DFT results

MACE-MPA-0 (machine-learned potential) gives Cu₃NO₃Se (#161) (remark: without LO-TO splitting) a highest zone-center phonon of 570 cm-1. DFT-HSE06 gives Cs₂HgSe₂ (#12) a computed smallest direct gap of 2.624 eV. In the lab, Cs2HgSe2 (Pbam) shows an optical gap of 3.0 eV (at an unstated temperature, by diffuse reflectance, on a powder).